{"formula": "CuRu2", "sg": "I4/mmm", "xc": "WC", "volume per atom [Å^3/atom]": 13.0}
{"formula": "NaCl-type CaTe", "case": "under biaxial strain of +4.5% in the (110) plane", "xc": "vdW-DF-cx", "volume per atom [Å^3/atom]": 33.7, "measured": "unstrained CaTe (Fm-3m): volume 31.93 Å³/atom (diffraction)"}
{"formula": "N", "sg": "P63/mmc", "case": "+4.5% uniaxial strain along [11-20]", "xc": "rev-vdW-DF2", "remark": "doubtful: two programs disagree under rev-vdW-DF2", "volume per atom [Å^3/atom]": 22.3}
{"formula": "Mo2VN3", "sg": "R32", "xc": "DFT (r2SCAN)", "volume per atom [Å^3/atom]": 9.6}